## CrB$_2$ (R-3m, no. 166), +1.2% (10-10) biaxial strain
OFR2 results
mean atomic volume: 7.9 Å³/atom
experimental value: unstrained CrB2 (P6/mmm): volume 7.82 Å³/atom (diffraction)

## MgCd3Se3Te (P3m1), on the lattice of MgZn3Se3Te
hybrid DFT (HSE06) results
calculated smallest direct gap: 1.430 eV

## YCo$_5$ (P6/mmm, no. 191), uniaxially strained by +2% along [11-20], zero transverse strain
DFT (PBEsol) results
mean nearest-neighbour distance: 2.463 angstrom
minimum first-shell coordination distance d$_{min}$ of Co: 2.381 angstrom
d$_{max}$ from Co to its first coordination shell: 2.463 angstrom

## AlB2-type WB$_2$
DFT (LDA) results
N(E) within ~0.4 eV of E$_F$: 0.440 states/eV per atom

## BaSbAs (P21/m), +1% uniaxial strain along [001], other dimensions held
DFT (r2SCAN) results
remark: doubtful
N(E) within ~0.2 eV of E$_F$: 0.293 states/eV per atom

## C$_{10}$H$_{14}$O$_4$Pt (P-1, no. 2)
rVV10 results
mean atomic volume: 9.2 Å³/atom
experimental value: volume 9.54 Å³/atom (200 K, diffraction)

## TaPt$_6$Sn (P4/mmm, no. 123)
DFT (r2SCAN) results
elastic modulus C$_{33}$: 318.2 GPa
elastic modulus C$_{44}$: 59.26 GPa
Poisson's ratio (Voigt–Reuss–Hill average): 0.360
isotropic aggregate V$_P$: 4.187 km s⁻¹
shear sound speed (polycrystalline): 1.956 km s⁻¹
elastic Debye temperature θ$_D$: 260.1 K

## Co$_2$CuSn (Fm-3m, no. 225)
DFT (r2SCAN) results
lowest Γ-point phonon frequency excluding acoustic modes (imaginary reported as negative): 191.4 cm⁻¹

## Sc2CoAl4Ge2 (I4/mmm)
DFT (r2SCAN) results
N(E) within ~0.2 eV of E$_F$: 0.238 states/eV per atom

## Na$_4$HClBr$_2$ (P2/m, no. 10)
DFT (PBEsol) results
bulk modulus K: 22 GPa

## CoCu$_6$ (C2/m, no. 12)
hybrid DFT (HSE06) results
calculated electronic band gap: 0.00 eV

## Zn2Si2P3Sb (C2), on the lattice of Zn2Si2P3As
DFT (r2SCAN) results
conduction-band effective mass: 0.31 m_0

## TiIr$_4$In$_3$ (I4/mmm, no. 139)
r²SCAN-L results
N(E) within ~0.2 eV of E$_F$: 0.342 states/eV per atom

## LaGe (Cmcm, no. 63)
DFT (r2SCAN) results
length of lattice vector a: 4.583 angstrom
b: 13.84 angstrom
c: 6.775 angstrom
density: 6.540 g/cm³
mean nearest-neighbour distance: 2.899 angstrom
shortest La nearest-neighbor distance: 3.170 angstrom
experimental value: a = 4.559, b = 13.766, c = 6.745 Å (diffraction, on the paper's own axes)

## BaCu$_2$O$_2$ (I4$_1$/amd, no. 141), +3% biaxial strain in (110), no Poisson relaxation
hybrid DFT (HSE06) results
calculated smallest direct gap: 2.861 eV
average of the two in-plane principal stresses (tension taken as positive): 4.514 GPa

## Rb$_2$MgZn$_2$S$_4$ (C2/m, no. 12)
DFT (PBEsol) results
lowest Γ-point phonon frequency excluding acoustic modes (imaginary reported as negative): 58.20 cm⁻¹

## Au$_3$TaTe$_4$ (P-42m, no. 111)
optB88-vdW results
N(E) within ~0.2 eV of E$_F$: 0.124 states/eV per atom

## AgSn$_5$Sb$_4$ (I4/mmm, no. 139)
PET-OMat-S (machine-learned potential) results
remark: without LO-TO splitting
highest-frequency Γ mode without LO–TO splitting: 128 cm⁻¹

## TiBiO$_3$ (Pm-3m, no. 221)
DFT (PBEsol) results
remark: without LO-TO splitting
highest-frequency Γ mode without LO–TO splitting: 538 cm⁻¹

## SnZnSe$_2$, 2D sheet, both in-plane lattice constants changed by +1.2%
DFT (LDA) results
remark: doubtful
ionization potential: 5.71 eV

## CsKMoOF$_5$ (Imm2, no. 44)
hybrid DFT (HSE06) results
calculated electronic band gap: 3.39 eV

## HfNbS$_4$ (P-3m1, no. 164), +1.6% strain applied along the [1-100] axis
r²SCAN+rVV10 results
length of lattice vector a: 3.549 angstrom
c: 23.46 angstrom
density: 5.235 g/cm³
mean nearest-neighbour distance: 2.510 angstrom
minimum first-shell coordination distance d$_{min}$ of Hf: 2.516 angstrom
d$_{max}$ from Hf to its first coordination shell: 2.529 angstrom

## SrRuCoO$_6$ (P-31m, no. 162)
DFT (r2SCAN) results
N(E) within ~0.4 eV of E$_F$: 0.421 states/eV per atom
spin polarisation in the vicinity of the Fermi level: -31.71 %
max. atomic spin moment m$_s$: 1.715 Bohr magnetons

## SnZnHf2O6 (tin zinc hafnium oxide) (R3)
DFT (LDA) results
hole effective mass m$_h$* harmonically averaged over directions: 1.199 m_0